DFT results

formula & space group & system & theory & remark & result & measured \\
\hline
ZrS2 & P63mc & -4.5% biaxial strain in the (0001) plane, other dimensions held & RS-DDH & - & calculated bandgap 1.06 eV & unstrained ZrS2 (C6, P-3m1): band gap 1.68 eV (indirect) \\
Al$_{2}$Ga$_{2}$In$_{3}$Sb$_{7}$ & No. 160 & - & M05 & - & calculated E$_{g}$^dir 1.196 eV & - \\
AuGeY$_{2}$ & No. 38 & - & DFT-HSE06 & - & volume 23.8 A^3/atom & - \\
AgSiZr$_{2}$ & No. 123 & - & DFT-HSE06 & without LO-TO splitting & highest-frequency Γ mode without LO–TO splitting 349 cm-1 & - \\
HgSeTeZn & No. 156 & (001) plane strained biaxially by +3% & r2SCAN+D3(BJ) & - & calculated bandgap 0.00 eV & - \\
In2Ga2SbAs3 & P3m1 & - & HISS+SOC & doubtful & calculated bandgap 0.26 eV & - \\
IrNiSnTi & No. 119 & keeping the TiIrRhSn lattice & DFT-r2SCAN & doubtful: the average over energy may be far from the value at the Fermi level itself, and can even change the other way & near-Fermi-level density of states (DOS, window half-width ≈ 0.2 eV) 0.260 states/eV per atom; avg. Fermi velocity v$_{F}$ 2.476 10⁵ m/s; spin polarization ratio near the Fermi energy 36.27 % & - \\
Ca$_{2}$Rh & No. 140 & - & DFT (LDA) & - & E$_{form}$ -0.35 eV atom⁻¹ & - \\
AlN$_{5}$Sc$_{2}$Y$_{2}$ & No. 160 & - & PET-OMat-S (machine-learned potential) & - & lowest q = 0 optical phonon frequency ν$_{opt}$ (minus sign if imaginary) 97.79 cm-1 & - \\
HfN$_{3}$VZr & No. 156 & - & DFT-PBEsol & not the ground state; doubtful & bulk modulus B 282 GPa & - \\
CdMgO$_{3}$Zn & No. 186 & - & DFT-r2SCAN & - & E$_{form}$ -1.84 eV atom⁻¹ & - \\
BC8 Si & - & uniaxially strained by +3% along [001] & GFN1-xTB (tight binding) & - & E(ε) − E(0) 6.460 meV per atom; σ$_{uniaxial}$ (tensile > 0) 3.510 GPa & - \\
RuNiP & P-62m & - & MACE-MPA-0 (machine-learned potential) & - & E$_{form}$ -0.50 eV atom⁻¹ & - \\
AlKSe$_{2}$ & No. 166 & - & BEEF-vdW & without LO-TO splitting & highest-frequency Γ mode without LO–TO splitting 348 cm-1 & - \\
P & No. 38 & (001) plane strained biaxially by +2% & r2SCAN+D4 & - & volume 21.9 A^3/atom & unstrained P (Cmce): volume 19.03 Å³/atom (293 K, diffraction) \\
Al$_{6}$CuRu & No. 225 & - & TM & doubtful & near-Fermi-level density of states (DOS, window half-width ≈ 0.2 eV) 0.403 states/eV per atom & - \\